Relaxed structures from a DFT study of Sr on In's site in InSb (F-43m)

They can include metastable forms and reference structures, such as a clean host or a free molecule. Learned potentials proposed many of the starting structures, and made any amorphous part.

A periodic cell (In26Sb27Sr, charge -1), relaxed in r2SCAN+rVV10 with forces of up to 0.19 eV/Å left:
54
Lattice="9.7811 0 -9.7811 0 9.7811 -9.7811 9.7811 9.7811 0" pbc="T T T"
In 16.211 16.214 -19.246
Sb 10.918 11.018 -18.428
Sb 14.481 14.467 -17.962
Sb 17.938 17.96 -17.736
In 12.781 9.872 -16.563
In 16.263 13.028 -16.309
In 13.015 16.235 -16.327
In 9.781 6.507 -16.2
In 6.495 9.778 -16.179
Sb 11.38 14.475 -14.853
Sb 14.506 11.377 -14.838
Sb 11.45 8.191 -14.656
Sb 17.9 14.635 -14.665
Sb 14.645 17.857 -14.682
Sb 8.16 11.457 -14.62
In 16.278 10.154 -13.068
In 13.039 13.03 -13.08
In 10.107 16.228 -13.118
In 9.817 3.368 -13.009
In 6.536 6.516 -13.022
In 13.15 6.656 -12.985
In 3.376 9.787 -13.05
In 9.802 9.797 -13.024
In 6.599 13.161 -12.974
Sb 11.487 4.984 -11.399
Sb 8.163 8.159 -11.4
Sb 11.442 11.423 -11.38
Sb 4.953 11.464 -11.401
Sb 14.676 14.636 -11.436
Sb 11.604 17.976 -11.376
Sb 14.816 8.241 -11.323
Sb 18.068 11.575 -11.271
Sb 8.235 14.79 -11.328
In 3.367 6.512 -9.77
In 9.81 6.554 -9.754
In 6.545 9.801 -9.76
In 6.551 3.367 -9.737
In 13.113 9.842 -9.718
In 9.839 13.078 -9.729
Sb 8.169 4.985 -8.074
Sb 4.915 8.199 -8.106
Sb 11.441 8.196 -8.122
Sb 8.188 11.426 -8.121
Sb 14.738 11.471 -8.081
Sb 11.456 14.73 -8.104
In 9.763 3.031 -6.76
In 3.311 3.326 -6.469
In 6.586 6.659 -6.411
In 9.849 9.847 -6.449
Sb 4.947 4.974 -4.839
Sb 11.481 11.475 -4.818
Sb 8.246 8.244 -4.744
Sr 8.519 8.463 -1.252
In 3.018 3.026 -0.027

A periodic cell (In26Sb27Sr, charge +1), relaxed in r2SCAN+rVV10:
54
Lattice="9.7811 0 -9.7811 0 9.7811 -9.7811 9.7811 9.7811 0" pbc="T T T"
In 12.894 12.945 -19.501
Sb 11.152 11.089 -18.252
Sb 14.609 14.576 -17.949
Sb 17.483 18.056 -17.499
In 12.939 9.923 -16.386
In 16.273 13.037 -16.28
In 9.613 6.652 -16.172
Sb 11.349 14.41 -14.854
Sb 11.4 8.232 -14.668
Sb 14.671 11.363 -14.682
Sb 17.933 14.586 -14.617
Sb 8.094 11.494 -14.549
Sb 14.412 17.712 -14.428
In 13.053 13.024 -13.075
In 6.565 6.408 -12.95
In 13.015 6.609 -13.022
In 9.759 9.8 -13.005
In 16.376 9.919 -12.949
In 19.492 12.956 -12.91
Sb 12.231 17.68 -12.248
Sb 11.429 4.871 -11.439
Sb 8.163 8.122 -11.398
Sb 14.663 8.227 -11.408
Sb 11.39 11.461 -11.403
Sb 14.826 14.414 -11.369
Sb 5.084 11.635 -11.31
Sb 8.291 15.003 -11.32
Sb 18.238 11.098 -11.175
Sr 9.937 18.111 -9.958
In 3.561 6.523 -9.913
In 9.785 6.449 -9.797
In 6.591 9.789 -9.775
In 12.996 9.797 -9.772
In 9.807 13.14 -9.795
In 16.485 12.791 -9.732
In 16.173 6.636 -9.632
Sb 11.311 15.028 -8.296
Sb 8.129 4.863 -8.153
Sb 11.388 8.12 -8.177
Sb 8.179 11.501 -8.17
Sb 4.91 8.243 -8.143
Sb 14.521 11.509 -8.114
In 9.707 3.009 -6.728
In 3.179 3.59 -6.637
In 12.947 6.401 -6.581
In 9.786 9.786 -6.583
In 6.541 6.573 -6.542
In 6.138 0.246 -6.166
Sb 11.314 11.639 -5.082
Sb 4.882 5.013 -4.885
Sb 8.144 8.237 -4.91
In 9.908 6.507 -3.564
In 3.361 0.662 -3.356
In 6.636 3.574 -3.192

A periodic cell (In26Sb27Sr, net moment 1 μB), relaxed in r2SCAN+rVV10 with forces of up to 0.15 eV/Å left:
54
Lattice="9.7811 0 -9.7811 0 9.7811 -9.7811 9.7811 9.7811 0" pbc="T T T"
Sb 11.187 11.167 -18.231
Sb 14.599 14.644 -17.914
Sb 17.695 18.021 -17.667
In 12.94 9.94 -16.37
In 16.27 13.081 -16.269
In 9.665 6.611 -16.183
Sb 11.363 14.486 -14.846
Sb 11.402 8.239 -14.664
Sb 14.65 11.416 -14.667
Sb 8.129 11.503 -14.603
Sb 17.9 14.652 -14.595
Sb 14.578 17.939 -14.581
In 6.503 6.524 -12.987
In 13.021 6.626 -13.01
In 9.761 9.829 -13.012
In 13.049 13.089 -13.046
In 9.707 3.251 -12.922
In 16.352 9.948 -12.946
Sb 12.212 17.295 -12.214
Sb 11.414 4.927 -11.41
Sb 8.142 8.177 -11.39
Sb 14.671 8.239 -11.39
Sb 11.397 11.474 -11.396
Sb 14.83 14.499 -11.354
Sb 4.948 11.546 -11.335
Sb 8.176 14.854 -11.318
Sb 18.204 11.196 -11.207
Sr 10.052 18.326 -10.132
In 6.692 3.093 -9.754
In 3.467 6.433 -9.762
In 9.777 6.532 -9.775
In 6.531 9.811 -9.761
In 13.012 9.831 -9.754
In 9.774 13.098 -9.766
In 12.918 3.231 -9.709
In 16.204 6.622 -9.647
Sb 11.321 14.849 -8.164
Sb 8.144 4.904 -8.143
Sb 4.88 8.223 -8.116
Sb 11.39 8.176 -8.139
Sb 8.14 11.472 -8.13
Sb 14.604 11.501 -8.122
In 9.759 3.08 -6.708
In 3.214 3.431 -6.535
In 12.999 6.517 -6.511
In 6.528 6.568 -6.514
In 9.774 9.812 -6.516
In 6.353 0.167 -6.346
Sb 4.87 4.992 -4.864
Sb 8.125 8.226 -4.866
Sb 11.339 11.551 -4.934
In 9.775 6.414 -3.484
In 3.26 0.306 -3.251
In 6.547 3.434 -3.207

A periodic cell (In26Sb27Sr, net moment 1 μB), relaxed in r2SCAN+rVV10 with forces of up to 0.13 eV/Å left:
54
Lattice="9.7811 0 -9.7811 0 9.7811 -9.7811 9.7811 9.7811 0" pbc="T T T"
Sb 11.07 11.098 -18.179
Sb 14.462 14.455 -17.953
Sb 17.141 17.389 -17.144
In 12.946 9.921 -16.404
In 16.276 13.066 -16.278
In 9.779 6.488 -16.11
Sb 11.405 14.614 -14.754
Sb 14.741 17.947 -14.778
Sb 14.651 11.39 -14.686
Sb 11.432 8.228 -14.649
Sb 8.204 11.556 -14.583
Sb 17.967 14.532 -14.551
In 6.56 6.537 -13.073
In 13.053 13.063 -13.072
In 13.034 6.57 -13.007
In 9.775 9.809 -13.005
In 16.369 9.937 -12.97
In 9.776 3.13 -12.899
Sb 11.71 18.014 -11.67
Sb 14.733 14.652 -11.466
Sb 11.409 4.888 -11.405
Sb 8.157 8.158 -11.403
Sb 14.675 8.223 -11.398
Sb 4.962 11.507 -11.413
Sb 11.41 11.473 -11.403
Sb 8.234 14.876 -11.342
Sb 18.111 11.236 -11.158
In 6.612 3.267 -9.858
In 3.385 6.606 -9.898
In 9.773 6.506 -9.77
In 6.543 9.818 -9.787
In 13.014 9.809 -9.76
In 9.782 13.099 -9.761
In 16.035 6.399 -9.73
Sr 9.349 18.291 -9.67
Sb 11.396 8.161 -8.152
Sb 14.582 11.589 -8.225
Sb 11.375 14.882 -8.241
Sb 8.137 4.908 -8.128
Sb 4.893 8.227 -8.147
Sb 8.154 11.464 -8.146
In 9.839 3.181 -6.657
In 3.207 3.464 -6.559
In 6.471 0.369 -6.498
In 13.029 6.502 -6.55
In 6.544 6.614 -6.524
In 9.788 9.816 -6.525
Sb 11.418 11.512 -4.958
Sb 4.897 4.995 -4.892
Sb 8.158 8.225 -4.862
In 3.441 0.2 -3.439
In 9.926 6.606 -3.355
In 6.567 3.463 -3.205
In 3.039 3.041 -0.01

A periodic cell (In26Sb27Sr, net moment 1 μB), relaxed in r2SCAN+rVV10 with forces of up to 0.10 eV/Å left:
54
Lattice="9.7811 0 -9.7811 0 9.7811 -9.7811 9.7811 9.7811 0" pbc="T T T"
In 12.927 12.973 -19.499
Sb 11.195 11.12 -18.258
Sb 14.608 14.626 -17.945
Sb 17.666 18.033 -17.63
In 12.95 9.921 -16.391
In 16.279 13.071 -16.288
In 9.663 6.623 -16.184
Sb 11.367 14.464 -14.874
Sb 11.416 8.235 -14.666
Sb 14.667 11.39 -14.694
Sb 8.132 11.507 -14.608
Sb 17.923 14.631 -14.613
Sb 14.56 17.909 -14.58
In 13.053 13.063 -13.076
In 6.513 6.495 -13.009
In 13.034 6.619 -13.008
In 9.763 9.823 -13.022
In 16.368 9.936 -12.971
In 9.717 3.222 -12.937
Sb 12.188 17.323 -12.213
Sb 11.431 4.894 -11.426
Sb 8.15 8.152 -11.412
Sb 14.683 8.245 -11.399
Sb 4.963 11.538 -11.362
Sb 11.398 11.474 -11.408
Sb 14.832 14.472 -11.38
Sb 8.187 14.885 -11.322
Sb 18.225 11.157 -11.227
Sr 10.022 18.269 -10.121
In 3.49 6.425 -9.799
In 9.787 6.5 -9.798
In 6.544 9.799 -9.786
In 13.017 9.833 -9.765
In 16.489 12.835 -9.788
In 9.779 13.111 -9.783
In 16.206 6.641 -9.634
Sb 8.154 4.865 -8.169
Sb 11.395 8.159 -8.166
Sb 8.147 11.47 -8.158
Sb 11.318 14.88 -8.192
Sb 4.895 8.209 -8.14
Sb 14.602 11.511 -8.132
In 9.772 3.038 -6.74
In 3.208 3.46 -6.561
In 6.545 6.55 -6.548
In 13.002 6.495 -6.542
In 9.78 9.807 -6.547
In 6.311 0.188 -6.314
Sb 11.349 11.553 -4.97
Sb 4.88 4.994 -4.877
Sb 8.133 8.213 -4.899
In 9.787 6.402 -3.523
In 3.255 0.315 -3.272
In 6.561 3.452 -3.206

A periodic cell (In63Sb64Sr, charge +1), relaxed in r2SCAN+rVV10:
128
Lattice="-13.0415 0 13.0415 0 13.0415 13.0415 -13.0415 13.0415 0" pbc="T T T"
In -6.402 6.355 0.053
In -13.035 16.113 3.12
In -3.252 6.491 3.247
In -9.817 6.729 3.196
In -6.575 3.32 3.288
In -13.189 9.877 3.335
In -3.554 0.147 3.537
Sb -4.918 4.925 4.908
Sb -8.149 8.239 4.893
Sb -11.428 11.459 4.883
Sb -14.709 14.714 4.954
In -9.794 3.42 6.437
In -0.06 6.35 6.392
In -6.528 6.585 6.521
In -9.817 9.83 6.528
In -13.075 13.043 6.538
In -6.516 13.008 6.513
In -9.784 16.261 6.502
In -3.304 3.314 6.564
In -13.06 6.508 6.578
In -16.318 9.772 6.57
In -6.665 0.053 6.652
Sb -8.154 4.955 8.149
Sb -4.898 8.235 8.143
Sb -11.422 8.167 8.16
Sb -14.687 11.411 8.18
Sb -8.175 11.436 8.168
Sb -17.968 14.687 8.2
Sb -11.438 14.682 8.158
Sb -14.722 17.977 8.21
In -9.702 0.529 9.702
In -6.44 3.422 9.789
In -9.807 6.541 9.802
In -3.199 6.726 9.811
In -19.525 9.704 9.827
In -13.062 9.768 9.803
In -6.535 9.829 9.808
In -16.307 13.054 9.802
In -9.808 13.065 9.798
In -13.055 16.325 9.784
In -6.507 16.258 9.779
In -9.767 19.526 9.764
Sb -11.411 4.849 11.406
Sb -14.67 8.11 11.422
Sb -8.164 8.167 11.418
Sb -17.919 11.391 11.415
Sb -11.424 11.409 11.417
Sb -4.893 11.459 11.418
Sb -14.673 14.691 11.421
Sb -8.169 14.683 11.43
Sb -11.429 17.961 11.419
Sb -17.851 18.076 11.426
Sb -21.06 14.85 11.5
Sb -14.585 21.431 11.471
Sr -12.823 24.784 12.815
In -22.581 9.746 12.946
In -13.049 6.456 13.041
In -16.286 9.75 13.042
In -19.523 13.038 13.038
In -13.051 13.039 13.043
In -3.127 16.121 13.026
In -9.796 16.326 13.046
In -16.281 16.361 13.027
In -13.027 19.648 13.022
In -6.585 6.505 13.054
In -9.811 9.767 13.053
In -6.549 13.043 13.064
In -22.944 16.236 13.139
In -3.347 9.873 13.175
Sb -24.648 14.396 14.426
Sb -17.911 14.715 14.644
Sb -11.477 21.43 14.583
Sb -14.676 4.826 14.672
Sb -17.921 8.126 14.67
Sb -11.43 8.11 14.664
Sb -14.678 11.406 14.67
Sb -8.188 11.41 14.678
Sb -21.185 11.47 14.684
Sb -11.429 14.692 14.666
Sb -4.966 14.721 14.692
Sb -21.238 17.886 14.677
Sb -14.655 18.005 14.653
Sb -8.223 17.982 14.71
Sb -17.986 21.158 14.694
Sb -15.014 24.565 14.998
In -22.905 13.146 16.245
In -19.536 9.807 16.271
In -13.05 9.751 16.278
In -6.578 9.768 16.306
In -16.278 13.089 16.278
In -9.809 13.055 16.298
In -19.576 16.287 16.301
In -13.029 16.362 16.279
In -22.868 19.509 16.304
In -16.317 19.568 16.315
Sb -24.489 17.772 17.834
Sb -11.428 18.078 17.849
Sb -14.674 8.127 17.917
Sb -17.898 11.436 17.895
Sb -11.418 11.387 17.912
Sb -21.188 14.633 17.922
Sb -14.645 14.718 17.91
Sb -17.93 17.903 17.93
Sb -21.206 21.129 17.926
Sb -8.207 14.693 17.955
Sb -14.7 21.164 17.982
Sb -18.119 24.393 18.106
In -9.829 9.702 19.52
In -16.276 9.806 19.533
In -13.039 13.035 19.517
In -16.302 16.287 19.577
In -19.57 19.512 19.566
Sb -24.47 20.987 21.044
Sb -11.502 14.846 21.059
Sb -14.689 11.472 21.18
Sb -17.923 14.631 21.187
Sb -21.193 17.874 21.189
Sb -14.678 17.89 21.235
Sb -17.933 21.133 21.2
Sb -21.368 24.331 21.366
In -12.95 9.741 22.566
In -16.246 13.146 22.905
In -13.144 16.235 22.939
In -16.313 19.51 22.86
Sb -23.654 24.107 23.645
Sb -17.844 17.777 24.482
Sb -21.052 20.994 24.467
Sb -14.43 14.399 24.649

A periodic cell (In63Sb64Sr, net moment 1 μB), relaxed in r2SCAN+rVV10:
128
Lattice="-13.0415 0 13.0415 0 13.0415 13.0415 -13.0415 13.0415 0" pbc="T T T"
In -9.794 6.613 3.247
In -6.547 3.294 3.262
In -3.412 0.091 3.416
Sb -4.89 4.901 4.891
Sb -8.141 8.189 4.9
Sb -11.411 11.43 4.875
Sb -14.67 14.701 4.923
In -13.041 19.416 6.416
In -6.518 0.007 6.521
In -9.773 3.303 6.497
In -3.261 3.293 6.544
In -6.515 6.536 6.518
In -9.8 9.804 6.523
In -13.05 13.03 6.522
In -6.5 12.987 6.502
In -13.03 6.479 6.566
In -16.293 9.757 6.555
Sb -4.894 8.189 8.144
Sb -17.934 14.676 8.148
Sb -11.419 14.676 8.147
Sb -8.147 4.914 8.152
Sb -11.413 8.154 8.158
Sb -14.674 11.41 8.166
Sb -8.159 11.417 8.16
Sb -14.684 17.961 8.181
In -9.708 0.213 9.708
In -6.487 3.306 9.775
In -9.791 6.524 9.795
In -3.236 6.62 9.798
In -13.046 9.776 9.795
In -6.515 9.81 9.8
In -16.305 13.052 9.785
In -9.783 13.063 9.786
In -13.041 16.312 9.78
In -6.508 16.264 9.763
Sb -11.4 4.852 11.402
Sb -14.661 8.128 11.419
Sb -8.152 8.158 11.412
Sb -17.918 11.392 11.402
Sb -11.406 11.415 11.41
Sb -4.87 11.434 11.415
Sb -14.665 14.677 11.415
Sb -8.148 14.675 11.428
Sb -11.408 17.942 11.411
Sb -17.892 17.974 11.4
Sb -21.143 14.746 11.454
Sb -14.654 21.297 11.47
Sr -12.764 25.051 12.734
In -13.031 6.474 13.033
In -6.561 6.478 13.023
In -16.288 9.765 13.041
In -9.788 9.777 13.047
In -19.544 13.023 13.022
In -13.036 13.04 13.043
In -16.288 16.322 13.038
In -9.781 16.311 13.049
In -6.416 19.425 13.045
In -13.029 19.588 13.03
In -22.656 9.681 13.061
In -6.519 13.033 13.055
In -22.891 16.25 13.117
In -16.369 22.857 13.152
Sb -24.585 14.479 14.484
Sb -14.659 4.843 14.664
Sb -17.915 8.116 14.655
Sb -11.413 8.127 14.661
Sb -21.18 11.44 14.692
Sb -14.664 11.406 14.671
Sb -8.16 11.41 14.679
Sb -17.924 14.679 14.651
Sb -11.412 14.678 14.676
Sb -4.921 14.702 14.677
Sb -21.215 17.899 14.673
Sb -14.663 17.958 14.668
Sb -8.18 17.964 14.686
Sb -17.987 21.13 14.678
Sb -11.467 21.287 14.665
Sb -14.898 24.474 14.901
In -26.049 16.166 16.188
In -16.279 6.497 16.285
In -19.538 9.769 16.275
In -13.034 9.761 16.289
In -6.549 9.753 16.296
In -22.876 13.126 16.255
In -16.283 13.065 16.286
In -9.78 13.051 16.31
In -19.564 16.285 16.298
In -13.035 16.324 16.299
In -22.833 19.538 16.301
In -16.311 19.559 16.314
In -13.149 22.856 16.371
Sb -24.445 17.805 17.841
Sb -14.648 8.116 17.92
Sb -17.892 11.392 17.899
Sb -11.398 11.39 17.921
Sb -21.169 14.629 17.925
Sb -14.651 14.679 17.93
Sb -8.146 14.679 17.939
Sb -17.929 17.905 17.932
Sb -11.398 17.973 17.905
Sb -21.2 21.16 17.939
Sb -14.679 21.134 17.991
Sb -17.983 24.393 17.986
In -16.267 9.769 19.544
In -13.02 13.021 19.544
In -22.803 16.264 19.541
In -16.301 16.282 19.571
In -19.558 19.532 19.563
In -22.821 22.802 19.567
Sb -11.457 14.745 21.148
Sb -24.46 21.05 21.07
Sb -14.684 11.441 21.188
Sb -17.927 14.626 21.177
Sb -21.188 17.897 21.188
Sb -14.679 17.901 21.219
Sb -17.941 21.166 21.207
Sb -21.188 24.464 21.186
In -13.042 9.682 22.654
In -16.306 19.543 22.839
In -22.805 19.553 22.811
In -19.571 22.809 22.826
In -16.25 13.13 22.883
In -13.12 16.255 22.893
Sb -23.726 23.862 23.738
Sb -17.85 17.811 24.448
Sb -21.071 21.057 24.466
Sb -14.491 14.495 24.594
In -16.198 16.18 26.056

A periodic cell (In63Sb64Sr, charge -1), relaxed in r2SCAN+rVV10:
128
Lattice="-13.0415 0 13.0415 0 13.0415 13.0415 -13.0415 13.0415 0" pbc="T T T"
Sb -11.409 11.411 4.848
Sb -4.899 4.895 4.886
Sb -8.16 8.154 4.881
Sb -14.687 14.678 4.858
In -0.072 6.391 6.389
In -6.647 12.984 6.395
In -9.832 16.255 6.444
In -3.278 3.242 6.511
In -6.525 6.532 6.515
In -9.805 9.787 6.503
In -13.08 13.007 6.469
Sb -8.155 4.896 8.142
Sb -11.44 8.134 8.114
Sb -14.704 11.383 8.117
Sb -17.966 14.638 8.117
Sb -11.445 14.639 8.114
Sb -4.888 8.165 8.152
Sb -8.159 11.387 8.159
Sb -14.709 17.923 8.161
In -6.529 3.244 9.764
In -9.795 6.535 9.764
In -3.236 6.58 9.805
In -13.075 9.755 9.752
In -6.463 9.824 9.808
In -16.332 13.013 9.751
In -9.807 13.034 9.76
In -13.054 16.276 9.757
In -6.579 16.286 9.755
In -9.789 19.495 9.753
Sb -11.394 4.878 11.398
Sb -14.7 8.12 11.383
Sb -8.154 8.177 11.38
Sb -17.963 11.383 11.379
Sb -11.438 11.389 11.381
Sb -4.788 11.437 11.434
Sb -14.698 14.648 11.383
Sb -8.165 14.639 11.408
Sb -21.221 14.679 11.396
Sb -17.92 17.925 11.375
Sb -11.441 17.911 11.405
Sb -14.653 21.288 11.43
Sr -1.281 11.736 11.765
In -6.657 6.388 12.969
In -13.073 6.478 13.01
In -16.331 9.755 13.009
In -9.808 9.771 13.028
In -19.611 13.008 13.004
In -13.067 13.019 13.016
In -6.49 13.036 13.039
In -16.323 16.276 13.027
In -9.794 16.285 13.033
In -6.542 19.523 13.019
In -13.049 19.585 13.033
In -23.043 16.086 13.093
In -16.417 22.714 13.326
Sb -24.864 14.267 14.258
Sb -17.967 8.134 14.644
Sb -11.444 8.128 14.639
Sb -14.701 11.39 14.645
Sb -8.164 11.406 14.643
Sb -17.966 14.64 14.638
Sb -21.327 17.798 14.595
Sb -14.677 17.912 14.641
Sb -14.683 4.877 14.69
Sb -21.231 11.411 14.673
Sb -11.431 14.646 14.653
Sb -4.874 14.669 14.675
Sb -8.169 17.915 14.671
Sb -18.109 21.006 14.7
Sb -11.418 21.209 14.666
Sb -14.689 24.444 14.818
In -23.043 13.118 16.079
In -26.027 16.087 16.082
In -9.839 6.441 16.245
In -19.639 16.255 16.25
In -16.317 6.534 16.289
In -6.59 9.738 16.287
In -19.578 9.787 16.279
In -13.055 9.771 16.275
In -16.322 13.034 16.277
In -9.791 13.03 16.293
In -13.051 16.285 16.29
In -6.52 16.291 16.292
In -16.331 19.494 16.294
In -9.798 19.567 16.288
In -13.083 22.772 16.354
In -16.362 26.04 16.365
Sb -21.321 14.604 17.802
Sb -24.529 17.8 17.801
Sb -14.702 8.176 17.929
Sb -17.922 11.388 17.924
Sb -11.44 11.407 17.92
Sb -14.674 14.64 17.919
Sb -8.165 14.668 17.921
Sb -17.995 17.874 17.884
Sb -11.414 17.916 17.916
Sb -21.246 21.113 17.879
Sb -14.715 21.124 17.932
Sb -17.998 24.39 17.93
In -9.798 9.738 19.495
In -6.554 13.003 19.532
In -16.33 16.286 19.504
In -19.598 19.518 19.527
In -13.068 19.523 19.543
In -16.336 22.78 19.542
In -16.274 9.824 19.62
In -13.044 13.037 19.595
In -9.793 16.292 19.566
Sb -18.094 14.696 21.031
Sb -24.426 21.01 21.021
Sb -21.24 17.873 21.13
Sb -14.714 17.914 21.145
Sb -21.197 24.39 21.13
Sb -11.409 14.67 21.212
Sb -17.966 21.144 21.159
Sb -14.649 11.437 21.296
In -16.385 13.338 22.739
In -25.798 22.72 22.714
In -13.066 16.353 22.79
In -16.333 19.531 22.795
In -19.582 22.78 22.791
In -22.76 26.042 22.767
Sb -17.981 17.913 24.414
Sb -21.192 21.126 24.412
Sb -24.308 24.451 24.445
Sb -14.645 14.805 24.48
In -22.771 22.773 26.044
In -16.335 16.352 26.062

A periodic cell (In63Sb64Sr, charge +1), relaxed in r2SCAN+rVV10:
128
Lattice="-13.0415 0 13.0415 0 13.0415 13.0415 -13.0415 13.0415 0" pbc="T T T"
In -13.027 16.129 3.13
In -3.248 6.491 3.244
In -9.813 6.709 3.199
In -6.579 3.308 3.298
In -13.173 9.872 3.333
In -3.525 0.129 3.511
Sb -4.915 4.919 4.908
Sb -8.151 8.229 4.891
Sb -11.424 11.452 4.889
Sb -14.709 14.716 4.951
In -9.791 3.412 6.447
In -0.048 6.351 6.399
In -6.525 6.583 6.519
In -9.813 9.819 6.53
In -13.071 13.046 6.536
In -6.516 13 6.512
In -9.783 16.261 6.504
In -3.304 3.307 6.569
In -13.059 6.506 6.576
In -16.315 9.777 6.562
In -6.665 0.04 6.657
Sb -4.899 8.23 8.143
Sb -8.155 4.957 8.15
Sb -11.424 8.164 8.162
Sb -14.688 11.415 8.174
Sb -8.177 11.431 8.166
Sb -17.974 14.684 8.199
Sb -11.437 14.681 8.16
Sb -14.717 17.972 8.211
In -9.73 0.511 9.727
In -6.452 3.411 9.785
In -9.812 6.534 9.808
In -3.208 6.706 9.804
In -19.531 9.713 9.823
In -13.062 9.774 9.802
In -6.541 9.82 9.803
In -16.309 13.055 9.8
In -9.807 13.062 9.798
In -13.058 16.321 9.788
In -6.509 16.258 9.777
In -9.768 19.513 9.762
Sb -11.418 4.852 11.416
Sb -14.675 8.12 11.422
Sb -8.166 8.163 11.419
Sb -17.922 11.392 11.414
Sb -11.427 11.411 11.418
Sb -4.897 11.45 11.414
Sb -14.678 14.686 11.422
Sb -8.169 14.68 11.427
Sb -11.431 17.953 11.422
Sb -17.86 18.064 11.421
Sb -21.077 14.851 11.498
Sb -14.604 21.402 11.458
Sr -12.783 24.922 12.776
In -13.051 6.47 13.046
In -22.579 9.729 12.957
In -16.293 9.755 13.047
In -19.527 13.04 13.036
In -13.055 13.04 13.047
In -3.137 16.13 13.021
In -9.797 16.321 13.049
In -16.285 16.358 13.031
In -13.028 19.643 13.022
In -6.581 6.504 13.055
In -9.81 9.774 13.053
In -6.546 13.044 13.061
In -22.928 16.257 13.148
In -6.405 19.393 13.083
In -3.343 9.865 13.16
Sb -24.598 14.427 14.478
Sb -17.914 14.709 14.648
Sb -11.47 21.408 14.597
Sb -14.675 4.825 14.669
Sb -17.928 8.121 14.669
Sb -11.428 8.12 14.668
Sb -14.68 11.406 14.673
Sb -8.181 11.413 14.681
Sb -21.186 11.465 14.683
Sb -11.43 14.685 14.669
Sb -4.964 14.718 14.699
Sb -21.23 17.904 14.69
Sb -14.661 18.002 14.655
Sb -8.221 17.974 14.707
Sb -17.989 21.164 14.694
Sb -14.978 24.547 14.962
In -19.538 9.802 16.273
In -13.053 9.757 16.287
In -6.568 9.777 16.31
In -22.886 13.131 16.265
In -16.281 13.085 16.279
In -9.806 13.054 16.3
In -19.574 16.288 16.3
In -13.035 16.358 16.28
In -22.863 19.527 16.316
In -16.322 19.568 16.318
Sb -24.476 17.783 17.84
Sb -14.674 8.122 17.923
Sb -17.9 11.429 17.896
Sb -11.419 11.393 17.914
Sb -21.18 14.639 17.927
Sb -14.649 14.708 17.911
Sb -17.932 17.906 17.929
Sb -11.427 18.066 17.852
Sb -21.204 21.144 17.931
Sb -8.208 14.683 17.967
Sb -14.698 21.165 17.982
Sb -18.115 24.417 18.109
In -9.829 9.712 19.524
In -16.278 9.802 19.534
In -13.037 13.039 19.524
In -16.302 16.287 19.57
In -19.568 19.521 19.563
Sb -11.501 14.851 21.075
Sb -24.462 20.997 21.051
Sb -14.685 11.462 21.181
Sb -17.929 14.636 21.175
Sb -21.187 17.878 21.183
Sb -14.693 17.905 21.226
Sb -17.936 21.145 21.199
Sb -21.389 24.337 21.381
In -12.96 9.727 22.575
In -16.267 13.129 22.882
In -13.15 16.259 22.925
In -16.321 19.527 22.857
Sb -23.619 24.05 23.615
Sb -17.847 17.783 24.469
Sb -21.059 20.998 24.457
Sb -14.482 14.429 24.592

A periodic cell (In26Sb27Sr, charge -1), relaxed in r2SCAN+rVV10 with forces of up to 0.10 eV/Å left:
54
Lattice="9.7811 0 -9.7811 0 9.7811 -9.7811 9.7811 9.7811 0" pbc="T T T"
In 16.255 16.373 -19.419
Sb 11.255 11.278 -18.16
Sb 14.611 14.691 -17.879
Sb 17.966 18.009 -17.918
In 12.976 9.956 -16.34
In 16.291 13.095 -16.268
In 9.688 6.59 -16.212
In 13.024 16.335 -16.224
Sb 11.346 14.555 -14.782
Sb 11.418 8.23 -14.677
Sb 8.148 11.467 -14.662
Sb 14.704 18.043 -14.694
Sb 14.674 11.446 -14.643
Sb 17.889 14.708 -14.593
In 9.725 3.302 -12.963
In 6.45 6.562 -13
In 13.046 6.63 -13.011
In 9.776 9.831 -13.028
In 13.051 13.107 -13.028
In 16.37 9.954 -12.939
Sb 12.303 17.055 -12.275
Sb 11.424 4.956 -11.407
Sb 8.138 8.19 -11.404
Sb 14.714 8.224 -11.382
Sb 4.89 11.508 -11.363
Sb 11.419 11.455 -11.394
Sb 14.783 14.57 -11.317
Sb 8.115 14.749 -11.325
Sb 18.179 11.31 -11.237
Sr 10.317 18.659 -10.347
In 6.669 3.166 -9.763
In 9.785 6.57 -9.77
In 6.515 9.825 -9.773
In 13.056 9.828 -9.753
In 9.792 13.081 -9.763
In 12.965 3.285 -9.706
In 3.367 6.444 -9.683
Sb 8.158 4.939 -8.133
Sb 4.877 8.228 -8.109
Sb 11.421 8.187 -8.126
Sb 8.142 11.459 -8.128
Sb 14.691 11.459 -8.125
Sb 11.351 14.741 -8.08
In 9.786 3.152 -6.659
In 6.566 0.032 -6.533
In 3.272 3.326 -6.505
In 6.527 6.578 -6.497
In 9.793 9.823 -6.505
Sb 4.883 4.966 -4.861
Sb 8.138 8.232 -4.85
Sb 11.374 11.508 -4.877
In 9.72 6.431 -3.362
In 3.276 0.132 -3.262
In 6.53 3.337 -3.24
